According to PET-OMat-S (machine-learned potential), Ge3 Si1 in No. 115 (-0.75% uniaxial strain along [100]) (remark: without LO-TO splitting) has a maximum zone-center phonon frequency (no LO-TO splitting) of 385 cm^-1.

According to rev-vdW-DF2, Hf1 S1 Se1 in No. 10 (-3% biaxial strain in the (100) plane) has a volume of 22.5 Å³/atom.

At the GGA-PBEsol level, a sheet of S2 Se4 Sn3 (+1.6% biaxial strain in its plane) (remark: doubtful) shows a conduction-band effective mass of 0.33 mₑ.

According to GGA-PBEsol, copper oxide (CuO<sub>2</sub>) in No. 63 has a N(E) within ~0.2 eV of E<sub>F</sub> of 0.972 states/eV per atom.

At the r²SCAN level, Al2 As3 Ga4 P3 in No. 1 (-3% uniaxial strain along [010], other dimensions held) shows an avg. NN distance r<sub>NN</sub> of 2.361 angstrom, a shortest As–neighbor distance in the first coordination shell of 2.390 angstrom and a longest As–neighbour distance in the first coordination sphere of 2.437 angstrom.

According to GGA-PBEsol, β′-AgZn in No. 221 has a N(E) within ~0.2 eV of E<sub>F</sub> of 0.240 states/eV per atom, a Voigt–Reuss–Hill shear modulus of 28.79 GPa, an E<sub>VRH</sub> of 79.92 GPa, a second-order elastic constant C<sub>11</sub> of 127.2 GPa, a second-order elastic constant C<sub>12</sub> of 114.4 GPa and a second-order elastic constant C<sub>44</sub> of 68.29 GPa. As measured, AgZn (Pm-3m) has a C11 of 101.9 GPa (ultrasonic pulse-echo data of Matsuo 1980) and a C44 of 54.8 GPa (ultrasonic pulse-echo data of Matsuo 1980).

At the DFT-LDA level, ScIn2Bi2As in P-6m2 shows a volume of 33.6 Å³/atom.

At the GGA-PBEsol level, the Co-Fe compound CoFe in No. 166 (remark: doubtful) shows a N(E) within ~0.2 eV of E<sub>F</sub> of 1.271 states/eV per atom and a spin polarization near the Fermi level of -33.27 %.

According to PET-OMat-S (machine-learned potential), rutile HfO2 in P42/mnm (+3% biaxial strain in the (001) plane, other dimensions held) has a lowest q = 0 optical phonon frequency ν<sub>opt</sub> (minus sign if imaginary) of 87.84 cm^-1.

According to SevenNet-l3i5 (machine-learned potential), scandium gallium oxide (ScGaO<sub>3</sub>) in No. 155 (remark: without LO-TO splitting) has a maximum zone-center phonon frequency (no LO-TO splitting) of 630 cm^-1.

According to GW (G0W0@PBE), yttrium scandium indium nitride (YSc<sub>2</sub>InN<sub>4</sub>) in No. 99 has a theoretical minimum direct band gap of 1.196 eV.

At the MACE-MPA-0 (machine-learned potential) level, CuPt-ordered InGaAs<sub>2</sub> in No. 160 shows a Voigt–Reuss–Hill shear modulus of 22.91 GPa, an E<sub>VRH</sub> of 60.10 GPa, a second-order elastic constant C<sub>11</sub> of 89.16 GPa, a second-order elastic constant C<sub>12</sub> of 36.63 GPa, a second-order elastic constant C<sub>13</sub> of 30.63 GPa and a second-order elastic constant C<sub>33</sub> of 105.2 GPa.

At the PBE+D3(BJ) level, S2 Sb2 Te1 in No. 139 (at 4.5 GPa) shows a volume of 23.0 Å³/atom.

According to GGA-PBE, iron cobalt nickel silicide (Fe<sub>2</sub>Co<sub>6</sub>NiSi<sub>3</sub>) in No. 139 (+2% uniaxial strain along [100]) has a net magnetic moment μ of 1.02 μB per atom.

At the GGA-PBE level, TiSiC2 in P63mc shows a conduction-band effective mass of 0.36 mₑ.

According to GGA-PBE, cubic perovskite SrSnO<sub>3</sub> has a density of 6.072 g/cc, an avg. NN distance r<sub>NN</sub> of 2.227 angstrom, an a of 4.112 angstrom and a minimum pair distance r<sub>min</sub> around Sn sites of 2.056 angstrom. In experiments on SrSnO3 (orthorhombic, Pnma), the density is 6.56 g/cm³ (powder, X-ray density).

At the SevenNet-0 (machine-learned potential) level, Ge1 O6 Sr1 Te1 in No. 149 shows an E<sub>f</sub> of -1.86 eV/atom.

At the GGA-PBEsol level, Sc6InN7 in R-3m (+3% biaxial strain in the (0001) plane) shows a volume of 11.9 Å³/atom.

According to GGA-PBEsol, InAl2P3 in P3m1 has a density of 3.288 g/cc, an avg. NN distance r<sub>NN</sub> of 2.391 angstrom, an a of 3.963 angstrom, a unit-cell parameter c of 9.717 angstrom and a ⟨d⟩ from the P site to its 4 NNs of 2.429 angstrom.

At the GGA-PBEsol level, C2 Ga1 N1 in No. 17 shows a density of 5.449 g/cc, an avg. NN distance r<sub>NN</sub> of 1.680 angstrom, an a of 3.824 angstrom, a b lattice parameter of 4.414 angstrom, a unit-cell parameter c of 3.891 angstrom and a ⟨d⟩ from the Ga site to its 4 NNs of 1.932 angstrom.

According to MACE-MPA-0 (machine-learned potential), rubidium bismuth telluride (RbBiTe<sub>2</sub>) in No. 194 has a second-order elastic constant C<sub>44</sub> of 11.42 GPa, a Poisson's ratio (Hill) of 0.262, a polycrystalline longitudinal sound velocity of 2.513 km s⁻¹, a polycrystalline transverse sound velocity of 1.427 km s⁻¹ and an elastic Debye temperature θ<sub>D</sub> of 138.1 K.

At the GGA-PBEsol level, tantalum silicide (TaSi) in No. 194 shows a N(E) within ~0.2 eV of E<sub>F</sub> of 0.809 states/eV per atom.

According to DFT-LDA, GeSi2N4 in P21/m (+1% biaxial strain in the (001) plane) has an a of 7.768 angstrom, a b lattice parameter of 2.976 angstrom, a unit-cell parameter c of 7.695 angstrom, a density of 3.987 g/cc, an avg. NN distance r<sub>NN</sub> of 1.742 angstrom and a shortest Si–neighbor distance in the first coordination shell of 1.722 angstrom.

According to HSE, a sheet of Sc2 Se1 Te2 (-2.4% uniaxial strain in its plane, at right angles to a shortest lattice vector) (remark: doubtful) has a conduction band minimum below the vacuum level of 4.44 eV.